ordered In$_{0.125}$Al$_{0.875}$As [F-43m, #216] | DFT-r2SCAN | largest eigenvalue of κ$_{lat}$ (r2SCAN, phonon BTE, T = 300 K) 35.90 W/mK
chalcopyrite copper gallium telluride | DFT-HSE06 | lattice thermal conductivity along the a axis at 300 K from the Boltzmann transport equation with HSE06 9.78 W/mK | lattice contribution to the thermal conductivity along b at 300 K (Boltzmann transport, HSE06 hybrid functional) 9.78 W/mK | lattice thermal conductivity along the c axis at 300 K (BTE, HSE06) 10.24 W/mK | HSE06 BTE mean free path Λ$_{50}$ at 50% thermal conductivity accumulation at 300 K 159.7 nm | orientation-averaged phonon thermal conductivity at 300 K excluding phonon-isotope scattering (BTE with the HSE06 hybrid functional) 10.11 W/mK | 4ph share of the total scattering rate of heat-carrying phonons at 300 K (HSE06 phonon BTE) 15.1 %; vs measured: thermal conductivity 0.064 W/(cm K) (chalcopyrite), thermal conductivity 6.7 W/(m K) (300 K, less the electrons' part, lattice part)
Ho$_{3}$RuC$_{4}$ [Immm, #71] | DFT-r2SCAN | V/N 13.6 Å3/atom
Ag2CdGeS4 [I-4] | DFT-r2SCAN | V/N 23.1 Å3/atom
Na$_{4}$GaAl$_{2}$Si$_{3}$O$_{12}$I [Cc, #9] | DFT-r2SCAN | bulk modulus B$_{0}$ 61 GPa
Hf3SnO8 [P2], (111) surface | r2SCAN+rVV10 | surface energy 1.68 J/m^2
CaZrV$_{2}$O$_{8}$ [I-4m2, #119] | DFT-HSE06 | lattice thermal conductivity along the a axis at 300 K from the Boltzmann transport equation with HSE06 4.62 W/mK | lattice contribution to the thermal conductivity along b at 300 K (Boltzmann transport, HSE06 hybrid functional) 4.62 W/mK | lattice thermal conductivity along the c axis at 300 K (BTE, HSE06) 6.46 W/mK | HSE06 BTE mean free path Λ$_{50}$ at 50% thermal conductivity accumulation at 300 K 13.4 nm | orientation-averaged phonon thermal conductivity at 300 K excluding phonon-isotope scattering (BTE with the HSE06 hybrid functional) 5.25 W/mK | 4ph share of the total scattering rate of heat-carrying phonons at 300 K (HSE06 phonon BTE) 8.6 %
ordered Ge$_{0.25}$Si$_{0.75}$ [I-42d, #122] | DFT-HSE06 | calculated E$_{g}$ 1.10 eV